Computed values

scandium vanadate [Cmcm, #63] | PET-OMAD-S (machine-learned potential) (remark: without LO-TO splitting) | top zone-centre optical mode 921 1/cm [measured: ScVO4 (I41/a): highest zone-centre phonon 826.1 cm⁻¹ (powder, Raman)]
Zr2RuGe [P21/m, #11], lattice parameters set to Zr2CoGe values | SevenNet-0 (machine-learned potential) (remark: without LO-TO splitting) | top zone-centre optical mode 249 1/cm
cadmium(II) oxide [R3m, #160] | PBEsol (remark: without LO-TO splitting) | top zone-centre optical mode 447 1/cm [measured: CdO (rocksalt, Fm-3m): highest zone-centre phonon 262 cm⁻¹ (infrared measurements)]
AgCdAsS4 [I-4, #82] | r2SCAN (remark: without LO-TO splitting) | top zone-centre optical mode 387 1/cm
CaPt3ZnAl [P2/m, #10] | PBEsol (remark: without LO-TO splitting) | top zone-centre optical mode 345 1/cm
L12 Ag3In, shear strain of +3.38% between the [001] and [110] directions | HSE06 (remark: without LO-TO splitting) | top zone-centre optical mode 148 1/cm
TlMgInI2Br4 [C2], on the lattice of TlCdInI2Br4 | PBEsol (remark: without LO-TO splitting) | top zone-centre optical mode 226 1/cm
NaK2F3 [I4/mmm, #139] | PET-MAD-S 1.6 (machine-learned potential) (remark: without LO-TO splitting) | top zone-centre optical mode 317 1/cm
Cu3AsSe4 [I-42m, #121], shear strain of +4.5% between the [110] and [001] directions | r2SCAN (remark: without LO-TO splitting) | top zone-centre optical mode 232 1/cm
CsCu2RhCl6 [R-3, #148], under 6 GPa | HSE06 (remark: without LO-TO splitting) | top zone-centre optical mode 356 1/cm
Cd5HgS4Te2 [P1, #1] | r2SCAN (remark: without LO-TO splitting) | top zone-centre optical mode 278 1/cm
AlNbPt2 [P4/mmm, #123] | PET-OMAD-S (machine-learned potential) (remark: without LO-TO splitting) | top zone-centre optical mode 327 1/cm
LiTlZrF6 [P312, #149], +3% equibiaxial strain in (0001) | r2SCAN (remark: without LO-TO splitting) | top zone-centre optical mode 568 1/cm
Sr2MnO3 [Immm, #71] | HSE06 (remark: without LO-TO splitting) | top zone-centre optical mode 527 1/cm
Cs2InBiCl6 [Fm-3m] | HSE06 (remark: without LO-TO splitting) | top zone-centre optical mode 251 1/cm
In2B3P5 [Imm2] | PBEsol (remark: without LO-TO splitting) | top zone-centre optical mode 737 1/cm
SrPdCd4 [F-43m] | PBEsol (remark: without LO-TO splitting) | top zone-centre optical mode 225 1/cm
NaInSnF6 [P312, #149] | r2SCAN (remark: without LO-TO splitting) | top zone-centre optical mode 544 1/cm
Sn2Bi2STe4 [R3m, #160], lattice parameters set to Ge2Bi2STe4 values | r2SCAN+rVV10 (remark: without LO-TO splitting) | top zone-centre optical mode 217 1/cm
CaIrO3-type magnesium metagermanate, +1% equibiaxial strain in (010) | r2SCAN (remark: without LO-TO splitting) | top zone-centre optical mode 733 1/cm [measured: unstrained MgGeO3 (R-3): highest zone-centre phonon 722 cm⁻¹ (powder, Raman and infrared spectroscopy)]
TaNbSi [Fmmm, #69] | PBEsol (remark: without LO-TO splitting) | top zone-centre optical mode 428 1/cm
Co3Rh [Pm-3m, #221] | PET-OMat-S (machine-learned potential) (remark: without LO-TO splitting) | top zone-centre optical mode 220 1/cm
15R-ZnS [R3m], +3.6% uniaxial strain along [11-20] | r2SCAN (remark: without LO-TO splitting) | top zone-centre optical mode 337 1/cm [measured: unstrained ZnS (F-43m): highest zone-centre phonon 278 cm⁻¹ (at 16 K, by Raman scattering)]
AuAsO2 [P21/m, #11], -1.6% equibiaxial strain in (001) | r2SCAN (remark: doubtful: this method may have relaxed the cell to another structure than the given one; without LO-TO splitting) | top zone-centre optical mode 753 1/cm